First-principles data

According to GGA-PBE, a (10$\bar{1}$0)-oriented slab of tungsten mononitride (around 8 angstroms thick, outermost tungsten swapped out for gallium) has a computed band gap E$_g$ of 0.0 eV. When bulk MgO (Fm-3m) is measured, the band gap is 7.7 eV (approximate). At the GGA-PBE level, a (001)-oriented surface of magnesium monoxide (thickness t = 4.2 Å) shows a computed band gap E$_g$ of 3.4 eV. At the GGA-PBE level, Mg5ZnO6 (space group P-4m2) shows a computed band gap E$_g$ of 2.5 eV. At the LDA level, the (010) surface of Al2In2BP5 (space group Cm) (5.8 Å film) shows a computed band gap E$_g$ of 0.4 eV. According to PW91, WTaGeSi$_3$ (space group P4mm, #99) has a computed band gap E$_g$ of 0.0 eV. According to HSE06@PBE, ZnCdC$_2$O$_6$ (space group R$\bar{3}$, #148) has a computed band gap E$_g$ of 5.3 eV. When LiInSe2 (Pna21) is measured, the band gap is 2.8 eV (295 K, optical absorption). At the LDA level, chalcopyrite LiInSe2 (space group I-42d) shows a computed band gap E$_g$ of 1.5 eV. According to HSE06@PBE, Be$_3$Zn$_3$Se$_3$Te$_2$S (space group P31m, #157) has a computed band gap E$_g$ of 2.9 eV. At the r²SCAN level, K$_2$Au$_3$ (space group Immm, #71) shows a computed band gap E$_g$ of 0.0 eV. At the GGA-PBEsol level, a (111)-oriented surface of yttrium hexaboride (space group Pm$\bar{3}$m, #221) (thickness t = 9.3 Å) shows a computed band gap E$_g$ of 0.0 eV. According to r2SCAN+rVV10, an atomically thin sheet of VSnS$_4$ (space group C2/m, #12) (number of layers: 2) (remark: doubtful: so small a gap may close between the k-points) has a computed band gap E$_g$ of 0.1 eV. When BiPd (orthorhombic, Cmc21) is measured, the band gap is 0 eV (a metal, no gap). According to LDA, BiPd (space group P6$_3$/mmc, #194) has a computed band gap E$_g$ of 0.0 eV.